C4H6DyFO6 (C2/m): theory against experiment

Volume: lab: 9.98 Å³/atom (293 K, diffraction) | calculated: r2SCAN+rVV10 9.35 Å³/atom